First-principles data

[DFT (PBEsol)] tetragonal AgZn [P4/mmm, No. 123], +1.5% shear, axes [110] and [001]: mean distance to the nearest neighbour = 2.679 Å, shortest distance from Ag to its first shell of neighbours = 2.679 Å, longest distance from Ag to its first shell of neighbours = 2.718 Å
[GFN1-xTB (tight binding)] trigonal In2GaN3 [P3m1, No. 156]: volume = 15.7 Å³/atom
[DFT (PBEsol)] cubic Li3Bi [Fm-3m]: shear modulus (Hill average) = 23.02 GPa, Young's modulus (Hill average) = 55.12 GPa, elastic constant C11 = 41.80 GPa, elastic constant C12 = 24.58 GPa, elastic constant C44 = 43.37 GPa
[PBEsol+D3(BJ)] BeMg3Hg3Se7 [R3m] (remark: doubtful: the gap is so narrow that the bands may be inverted): hole mass (harmonic mean over directions) = 0.156 m_e
[DFT (PBEsol)] monoclinic Mo2Pt4NiSi5 [Pm, No. 6], +2% uniaxial deformation along [001]: volume = 14.5 Å³/atom
[DFT (LDA)] rock salt gallium telluride [Fm-3m, No. 225]: density of states at the Fermi level = 0.375 states/eV per atom, mean Fermi velocity = 12.10 10⁵ m/s
[SCAN] diamond cubic tin: volume = 34.8 Å³/atom [lab value: volume 34.19 Å³/atom (diffraction)]
[r²SCAN+rVV10] marcasite-type RuP2 [Pnnm]: volume = 14.5 Å³/atom [lab value: volume 14.42 Å³/atom (diffraction)]
[DFT (PBE)] monoclinic Ni3Al2Sb2 [Cm, No. 8], +2.4% shear, axes [001] and [010]: mean distance to the nearest neighbour = 2.496 Å, shortest distance from Al to its first shell of neighbours = 2.458 Å, longest distance from Al to its first shell of neighbours = 3.185 Å
[DFT (PBEsol)] monoclinic InGa3Al4N8 [Pm, No. 6]: lattice constant a = 5.526 Å, lattice constant b = 3.186 Å, lattice constant c = 10.34 Å, density = 4.962 g/cm³, mean distance to the nearest neighbour = 1.915 Å, β of the conventional cell = 90.13 °
[DFT (PBE)] In3Ga4AlAs8 [Pm], -2% biaxial strain in the (001) plane: energy relative to the unstrained cell = 7.883 meV/atom, mean in-plane stress, positive in tension = -2.411 GPa
[DFT (PBE)] Cu2In5 [I4/mmm], at 2 GPa: change in volume = -3.766 %
[MACE-MPA-0+D3(BJ) (machine-learned potential)] LaYAl2O6 [R32]: lowest optical phonon at the zone centre (negative if imaginary) = -69.01 cm⁻¹
[rev-vdW-DF2] SnPbSeTe, sheet (remark: doubtful): electron affinity = 3.44 eV
[SevenNet-0 (machine-learned potential)] WHf4C5 [R-3m] (remark: without LO-TO splitting): highest zone-center phonon = 648 cm-1
[DFT (r2SCAN)] ScInN2 [R-3m]: lowest optical phonon at the zone centre (negative if imaginary) = 137.8 cm⁻¹, mean electronic relative permittivity = 8.126, long-wavelength refractive index (mean over directions) = 2.851, birefringence (extraordinary less ordinary index) = -0.072
[DFT (PBEsol)] L12 AuCu3 [Pm-3m] (remark: doubtful): density = 12.54 g/cm³
[DFT (PBEsol)] tetragonal NaLaHf2O6 [I-42m, No. 121], -1% uniaxial deformation along [001]: lattice constant a = 5.648 Å, lattice constant c = 8.154 Å, density = 7.851 g/cm³, mean distance to the nearest neighbour = 2.146 Å, shortest distance from O to its first shell of neighbours = 2.039 Å, longest distance from O to its first shell of neighbours = 2.066 Å
[DFT (r2SCAN)] monoclinic Ga6P2As3Sb [Cm, No. 8], +4.5% shear, axes [100] and [010]: calculated smallest direct gap = 0.499 eV
[PET-OMat-S (machine-learned potential)] cubic Cs2NaInF6 [Fm-3m, No. 225]: bulk modulus = 33 GPa
[rev-vdW-DF2] WPtS4 [P-6m2], at 1.5 GPa: volume = 18.0 Å³/atom
[DFT (PBE)] monoclinic Hf3Zr3CN5 [Cm, No. 8]: shortest distance from N to its first shell of neighbours = 2.259 Å, longest distance from N to its first shell of neighbours = 2.350 Å
[MACE-MPA-0 (machine-learned potential)] orthorhombic TiHf2TaSi4 [Pmmm, No. 47] (remark: without LO-TO splitting): highest zone-center phonon = 370 cm-1
[DFT (r2SCAN)] tetragonal Cd2ZnSe3 [I-4m2, No. 119], +3% (001) biaxial strain, out-of-plane dimension fixed: electron effective mass = 0.09 m_e
[DFT (PBE)] trigonal VMn2 [P-3m1, No. 164]: density of states at the Fermi level = 1.180 states/eV per atom, mean Fermi velocity = 3.282 10⁵ m/s
[MACE-MPA-0+D3(BJ) (machine-learned potential)] hexagonal bismuth tellurochloride (BiTeCl) [P63mc, No. 186], +0.75% uniaxial deformation along [0001] (remark: without LO-TO splitting): highest zone-center phonon = 213 cm-1
[vdW-DF] tetragonal MoZrN2 [P4/mmm, No. 123] (remark: without LO-TO splitting): highest zone-center phonon = 451 cm-1
[PET-OMat-S (machine-learned potential)] tetragonal Ba2RuTaO6 [P4/mmm, No. 123] (remark: without LO-TO splitting): highest zone-center phonon = 688 cm-1
[DFT (PBE)] hexagonal sodium sulphide (Na2S) [P63/mmc, No. 194]: lattice constant a = 4.659 Å, lattice constant c = 6.634 Å, density = 2.078 g/cm³, mean distance to the nearest neighbour = 2.847 Å, shortest distance from Na to another atom = 2.690 Å [lab value: Na2S (Fm-3m): density 1.86 g/cm³ (298 K)]
[DFT (PBE)] rhombohedral TiIn [R-3m, No. 166]: density of states within about 0.2 eV of the Fermi level = 1.144 states/eV per atom, mean Fermi velocity = 2.703 10⁵ m/s
[r²SCAN+D3(BJ)] monoclinic Ga8Se5S3 [Cm, No. 8]: volume = 23.3 Å³/atom
[DFT (PBE)] MoHf2C3 [P63mc]: density of states within about 0.4 eV of the Fermi level = 0.642 states/eV per atom, spin polarisation near the Fermi level = 6.45 %, largest spin moment on one atom = 0.227 μB